Calculated properties

When chalcopyrite cadmium germanium diphosphide (space group I-42d, No. 122) (structure from r2SCAN relaxation) is calculated with HISS, the calculated VBM–CBM gap is 2.09 eV. In the lab, it shows a band gap of 1.8 eV. We ran DFT-HSE06 on iridarsenite (IrAs2) (space group P21/c) and found that its calculated VBM–CBM gap is 1.40 eV. In the lab, IrAs2 (P21/c) shows an optical gap of 1.0 eV (298 K, approximate). We ran r²SCAN0 on Zn2MoO4(TeO3) (space group P21) and found that its calculated VBM–CBM gap is 5.97 eV. We ran revTPSS on HgIn2S4 (mercury thioindate) (space group Fd-3m, No. 227) and found that its calculated VBM–CBM gap is 0.61 eV. Measurements on HgIn2S4 (Fd-3m) find a band gap of 2.0 eV (spinel, 300 K, direct, optical). We ran B3LYP on KAg11V4O16 (space group Pbca) (on the r2SCAN structure) and found that its calculated VBM–CBM gap is 2.48 eV. When claudetite I (arsenious oxide) (at the r2SCAN+rVV10 geometry) is calculated with r²SCAN0, the calculated VBM–CBM gap is 6.01 eV. As measured, As2O3 (P21/c) has a band gap of 4.0 eV (monoclinic). We ran HSE06 with spin-orbit coupling on Pb4Ga4GeS12 (space group P-42_1c, No. 114) (structure from r2SCAN relaxation) and found that its calculated VBM–CBM gap is 2.79 eV. Measurements on it find a band gap of 2.35 eV (optical spectrum). We ran DD-RSH-CAM with spin-orbit coupling on RbCuZrSe3 (space group Cmcm, No. 63) (at the r2SCAN+rVV10 geometry) and found that its calculated VBM–CBM gap is 1.19 eV. In the lab, RbCuZrSe3 (Cmcm) shows a band gap of 0.95 eV (diffuse reflectance).